Within r²SCAN, TbAuGe2 (space group Immm) is found to have a crystal density of 10.14 g/cm^3, a ΔE vs. competing phases of 146 meV/atom and a density of states at the Fermi level of 0.38 per eV per atom.
BaMg2(AsO4)2 (space group R-3) was studied in AFQMC on cohesion (with the RPA's size correction), where its auxiliary-field QMC cohesive energy E_coh equals 4.96 eV per atom and its ratio of the correlation contribution to the total cohesive energy equals 41 %.
OsW2B2 (space group Pnnm) was studied in r²SCAN, where its heat of formation equals -0.3 eV per atom.
selenium (space group C2/c) was studied in r2SCAN+D3, where its crystal density equals 5.34 g/cm^3 and its ΔE vs. competing phases equals 175 meV/atom. As measured, Se (hexagonal chains, P3121) has a density of 4.81 g/cm³ (298 K).
sodium lanthanum oxide (space group C2/m) was studied in r²SCAN, where its crystal density equals 4.90 g/cm^3, its ΔE vs. competing phases equals 20 meV/atom and its cohesive energy E_c equals 5.54 eV per atom.
Within GGA-PBE, Ni5Ge2B (space group I4/mcm) is found to have an atomic volume of 11 Å³ per atom.
Within r2SCAN+U, Cr2FeCsO8 (space group C2/m) is found to have a maximum local magnetic moment of 3.99 μB, a μ_0M_s of 0.00 T and an energy advantage of parallel spin alignment over the best alternative arrangement of -6 meV per magnetic atom.
Co3Mn5Sb4 (space group P-43m) was studied in r²SCAN, where its net magnetization equals 1.7 Bohr magnetons per atom.
SnIF (space group P4/nmm) was studied in r2SCAN+rVV10, where its crystal density equals 5.78 g/cm^3, its ΔE vs. competing phases equals 55 meV/atom and its cohesive energy E_c equals 3.37 eV per atom.
Within r²SCAN, Th2C (space group Pmmn) is found to have a K_0 of 74 GPa.
potassium borohydride (space group F-43m) was studied in r2SCAN, harmonic, where its min ω_opt(Γ) (r2SCAN, < 0 if imaginary) equals 198 cm⁻¹, its highest q = 0 phonon frequency from the analytic part of the r2SCAN dynamical matrix equals 2375 cm⁻¹, its r2SCAN minimum phonon frequency ω_min over cell-doubling modes (< 0 if imaginary) equals 47 cm⁻¹, its r2SCAN most negative phonon frequency (0 if no imaginary modes) equals 0 cm⁻¹, its r²SCAN maximum phonon frequency ω_max equals 2401 cm⁻¹ and its mode-averaged phonon frequency ω_avg from the r2SCAN meta-GGA equals 956 cm⁻¹. When KBH4 (rock salt type, face-centred cubic, Fm-3m) is measured, the highest zone-centre phonon is 2305 cm⁻¹ (powder, Raman spectroscopy).
NiCo2Si (space group F-43m) was studied in r²SCAN, where its heat of formation equals -0.2 eV per atom.
magnesium cobalt sulfide (space group R-3m) was studied in r²SCAN, where its computed electronic band gap equals 0.0 eV.
MnSnO4H2 (space group Fdd2) was studied in a study of an altermagnet's splitting in HSE06 (with r2SCAN+rVV10's k-mesh correction), where its average altermagnetic spin splitting (HSE06) equals 0.048 eV.
NiPdHg4 (space group P4/mmm) was studied in r²SCAN, where its crystal density equals 12.84 g/cm^3, its cohesive energy E_c equals 1.81 eV per atom and its density of states at the Fermi level equals 0.55 per eV per atom.
WOsLiO6 (space group R3) was studied in HSE, where its atomic volume equals 11 Å³ per atom.
InAu5Pr3 (space group P63/mcm) was studied in r²SCAN, where its crystal density equals 11.70 g/cm^3 and its density of states at the Fermi level equals 0.601 per eV per atom.
Within r2SCAN+U, TlNiCo3O8 (space group C2/m) is found to have a crystal density of 6.24 g/cm^3 and a ΔE vs. competing phases of 84 meV/atom.
Within PBEsol+U+V (U and V by linear response), VKOF3 (space group Cm) (element: V) is found to have a highest PBEsol+U+V on-site magnetic moment of 0.72 μB.
Within r²SCAN, SnHf4B4S (space group P-6m2) is found to have a net magnetization of 0.0 Bohr magnetons per atom.
Within HSE, Na3K5O4 (space group P-42m) is found to have an atomic volume of 19 Å³ per atom.
Within rev-vdW-DF2, iodine monobromide (space group Cmcm) is found to have a heat of formation of -0.1 eV per atom. In experiments on IBr (Cmc21), the formation enthalpy is -2.5 kcal/mol, or -0.0542 eV/atom (298 K).
Within r2SCAN+U, Mn5O8 (space group Imm2) is found to have an atomic volume of 11 Å³ per atom. In experiments on Mn5O8 (C2/m), the volume is 10.42 Å³/atom (diffraction).
Within HSE, PbSb2Te4 (space group R-3m) is found to have a computed electronic band gap of 0.6 eV.
Within GGA-PBE, InPt2Np2 (space group P4/mbm) is found to have a crystal density of 14.47 g/cm^3, a ΔE vs. competing phases of -40 meV/atom, a cohesive energy E_c of 5.25 eV per atom and a density of states at the Fermi level of 1.87 per eV per atom.
Within HSE, UMgRa2O6 (space group R-3m) is found to have a computed direct gap E_g^dir of 3.76 eV.
Bi4V3CsTe (space group P6/mmm) was studied in r²SCAN, where its computed electronic band gap equals 0.0 eV.
Within r2SCAN+rVV10, Ge2AsTe (space group R-3m) is found to have a heat of formation of 0.0 eV per atom.
MnSe (space group P63mc) was studied in r²SCAN, where its crystal density equals 4.44 g/cm^3, its ΔE vs. competing phases equals -201 meV/atom and its cohesive energy E_c equals 3.82 eV per atom. In the lab, MnSe (Fm-3m) shows a density of 5.45 g/cm³. In the lab, MnSe (α, Fm-3m) shows a cohesive energy of 697.5 kJ/mol (298 K, mass spectrometry).
Within r2SCAN+U fit to orders, Ni3MgO4 (space group Pm-3m) (transition: Néel) is found to have a paramagnetic Curie temperature θ_p by total-energy mapping of magnetic orders of -463 K, a magnon bandwidth W from a fit to the energies of magnetic configurations of 127 meV and a spin-wave velocity (total-energy mapping) of 44.1 km s⁻¹.
Hf2Ir5AlB2 (space group P4/mbm) was studied in GGA-PBE, where its net magnetization equals 0.0 Bohr magnetons per atom.
aluminum oxyfluoride (space group R3m) was studied in r²SCAN, where its heat of formation equals -3.5 eV per atom.